Simulation summary

Q: What does PBEsol+D3(BJ) give for kesterite Cu2ZnSnS4?
A: The volume is 19.0 Å³/atom.
As measured, it has a volume of 20.02 Å³/atom (293 K, diffraction).

Task: estimate the PET-OMAD-S+D3(BJ) (machine-learned potential) result for tetragonal TiSi4C5 (I-4).
Answer: volume 10.7 Å³/atom

Q: What does PET-MAD-S 1.6+D3(BJ) (machine-learned potential) give for Mg2Al2Se5 (P-3m1)?
A: The volume is 22.9 Å³/atom.

Task: estimate the LDA result for A15 Mo3Ge (Pm-3n).
Answer: volume 14.5 Å³/atom

Task: estimate the HISS result for hexagonal antiperovskite Ba3NBi.
Answer: volume 34.2 Å³/atom

Q: What does r²SCAN+rVV10 give for trigonal ScGe2InSe5 (P3m1)?
A: The volume is 24.6 Å³/atom.

Q: What does PET-OMAD-S (machine-learned potential) give for cubic TiRh2Zn (Fm-3m)?
A: The volume is 13.6 Å³/atom.

Task: estimate the MACE-MPA-0+D3(BJ) (machine-learned potential) result for rhombohedral SrNiF6 (R-3m) (biaxially strained by -3% in the (11-20) plane).
Answer: volume 12.4 Å³/atom
Experiment gives unstrained SrNiF6 (R-3m) a volume of 12.02 Å³/atom (diffraction).

Task: estimate the r²SCAN+SOC result for monoclinic Ti2TaC2 (C2/c).
Answer: volume 12.5 Å³/atom

Q: What does PBEsol0 give for BaZrSb2O8 (P-3m1)?
A: The volume is 17.5 Å³/atom.

Task: estimate the HSE06 result for cubic Zr4C3P (Pm-3m).
Answer: volume 14.3 Å³/atom

Task: estimate the rVV10 result for MgBi2F8 (C2/m).
Answer: volume 14.6 Å³/atom

Task: estimate the LDA result for tetragonal MgGa2SnN4 (I-42m).
Answer: volume 12.4 Å³/atom

Q: What does EAM (force field) give for tetragonal PtCuNi2 (P4/mmm)?
A: The volume is 11.6 Å³/atom.

Task: estimate the SCAN result for tetragonal CaRhSi (P4/nmm).
Answer: volume 19.4 Å³/atom

Q: What does optB88-vdW give for orthorhombic Ti4N3 (Cmmm)?
A: The volume is 10.8 Å³/atom.